Crystal & Space group & Case & Functional & Result & experimental value \\
\hline
LaPdGa & Pnma & (101) surface, ending in La over Pd, La and Ga & r²SCAN & tensile surface stress averaged over directions 1.2 N/m & - \\
(110) monoclinic C$_{16}$H$_{14}$N$_2$O$_4$Pb surface & C2/c & terminated by half a layer of H, with H beneath & r2SCAN+rVV10 & surface energy 0.1 J/m2 & - \\
LuWO4Cl & P-1 & (001) surface, ending in O over W, from the bulk band edges & HSE06 & ionization potential 9.2 eV & - \\
ErIrGe₂ & Immm, #71 & (103) slab, outermost layer ErGe₂, subsurface 2 Ge & r²SCAN & surface energy 1.2 J/m2 & - \\
(11$\bar{2}$3) huntite-type YSc$_3$(BO$_3$)$_4$ surface & - & O-terminated, with 2 O and B beneath, from the bulk band edges & r²SCAN & ionization potential 7.1 eV & - \\
BiInTeS2 & P21/m & Sn on In's site & r2SCAN+rVV10 with HSE06 band edges & unpaired electrons (charge +1) 0.00; unpaired electrons (charge 0) 1 & - \\
(10$\bar{1}$0) wadeite-type Rb$_2$TiSi$_3$O$_9$ surface & - & terminated by half a layer of O, with O beneath & r²SCAN & outer atoms move out from slab middle (O) -0.29 Å & - \\
Ba3NiSb2O9 & P63/mmc & - & r2SCAN+U & volume 14 Å³/atom & Ba3NiSb2O9 (P63mc): volume 14.15 Å³/atom (diffraction) \\